| Crystal | Symmetry | Case | Theory | Remark | Result | lab value |
|---|---|---|---|---|---|---|
| Mo3ZrN4 | C2/m | - | DFT (LDA) | - | electronic DOS in a window of about ±0.2 eV centered on the Fermi energy 0.512 states/eV per atom | - |
| NiBa2B6O12 | R-3 | - | DFT (r2SCAN) | - | largest atomic spin magnetic moment 1.730 μ_B | - |
| AgCuIn2Se4 | Aem2 | - | DFT-PBE | - | mass per unit volume 5.449 g/cm^3; nearest-neighbor distance averaged over all atoms 2.504 Å; cell parameter a 8.484 Å; b-axis length 8.496 Å; cell length c 12.12 Å | - |
| SnTiPb2O6 | I4mm | - | DFT (LDA) | - | effective mass of electrons 0.31 mₑ | - |
| Ba2PbP2 | Cmc21 | on the lattice of Ba2PbAs2 | DFT-PBEsol | - | nearest-neighbor distance averaged over all atoms 2.939 Å; first-shell ⟨d⟩ at the P site 2.763 Å | - |
| WS2 | - | atomically thin sheet, +4.5% uniaxial strain along a shortest lattice vector, other dimensions held | MACE-MPA-0 (machine-learned potential) | - | ΔE vs. the undeformed cell 23.37 meV/atom; uniaxial stress (tension positive) 5.295 N/m | - |
| La3Ge7 | Cmmm | - | r²SCAN+rVV10 | - | calculated band gap 0.00 eV | - |
| monoclinic SnK2Br6 | - | -1.5% biaxial strain in the (001) plane, other dimensions held | DFT (r2SCAN) | - | effective mass of electrons 0.62 mₑ | - |
| Hf3CaSr2O9 | P4/mmm | at 4.5 GPa | DFT-PBEsol | - | cell parameter a 4.052 Å; cell length c 12.15 Å; mass per unit volume 7.445 g/cm^3; nearest-neighbor distance averaged over all atoms 2.189 Å; avg. NN distance at the Hf site (6 neighbors) 2.026 Å | - |
| ZnHgSeTe | Pmm2 | - | SevenNet-l3i5 (machine-learned potential) | - | volume 30.0 Å^3/atom | - |
| H12CuSnN2O6 | P-1 | -3% biaxial strain in the (100) plane | hybrid DFT (HSE06) | - | magnetic moment 0.05 μB per atom | - |
| HgBr2 | - | atomically thin sheet | TPSS | - | E_vac − E_CBM 4.90 eV | - |
| TiO2(B) | C2/m | - | GFN1-xTB (tight binding) | doubtful | directionally averaged hole effective mass (harmonic mean) 3.035 mₑ | TiO2 (anatase, I41/amd): hole mass = 0.8 m_e |
| Ru2PtCuAl2 | P4mm | - | SevenNet-0 (machine-learned potential) | not the ground state | lowest zone-centre optic mode frequency (negative when imaginary) 76.18 cm^-1 | - |
| Hg2MnLu | P4/mmm | -2% biaxial strain in the (100) plane | DFT-PBEsol | - | cell length c 6.677 Å; mass per unit volume 13.21 g/cm^3; nearest-neighbor distance averaged over all atoms 2.910 Å; shortest center-to-vertex distance in the Mn coordination polyhedron 2.861 Å; largest Mn–ligand distance in the first coordination shell 2.861 Å; lattice strain Δd/d_0 of the (100) planes 2.930 % | - |
| SnHfSi2O8 | I-4m2 | +1% biaxial strain in the (110) plane | DFT-PBE | - | lattice strain Δd/d_0 of the (110) planes -1.167 % | - |
| TiMoSe2Te2 | P-6m2 | - | DFT (LDA) | - | electronic DOS in a window of about ±0.2 eV centered on the Fermi energy 0.520 states/eV per atom | - |
| AlGaSc2O6 | P-6m2 | - | PW91 | - | directionally averaged hole effective mass (harmonic mean) 1.214 mₑ | - |
| RhCoAs | Pnma | +2.4% uniaxial strain along [010] | DFT-PBEsol | - | electronic DOS in a window of about ±0.4 eV centered on the Fermi energy 0.858 states/eV per atom; spin polarization P close to the Fermi level -19.68 %; largest atomic spin magnetic moment 0.326 μ_B | - |
| black As | - | at 2 GPa | PBE+D3(BJ) | - | cell parameter a 3.741 Å; b-axis length 10.63 Å; cell length c 4.151 Å; mass per unit volume 6.030 g/cm^3; nearest-neighbor distance averaged over all atoms 2.480 Å; shortest interatomic distance involving As 2.480 Å | As (arsenolamprite (orthorhombic, black phosphorus type), Cmce) at ambient pressure: density = 5.577 g/cm³ (calculated from X-ray cell, natural mineral); As (orthorhombic black-phosphorus type, Cmce): a = 3.64, b = 11.09, c = 4.46 Å (X-ray diffraction, on the paper's own axes) |
| AlSc2Y3N6 | Cm | +0.8% biaxial strain in the (100) plane | MACE-MPA-0 (machine-learned potential) | - | ΔE vs. the undeformed cell 1.815 meV/atom; average of the two in-plane principal stresses (tension taken as positive) 2.778 GPa | - |
| GaAlNP | R3m | - | DFT-PBE | without LO-TO splitting | highest Γ-point phonon frequency 653 cm^-1 | - |
| rock-salt InN | - | at 12 GPa | DFT-PBE | - | volume 12.4 Å^3/atom | InN (P63mc) at ambient pressure: volume = 15.39 Å³/atom (diffraction) |
| AlGa3PAs3 | Amm2 | +1.6% uniaxial strain along [010] | DFT (LDA) | - | volume 21.8 Å^3/atom | - |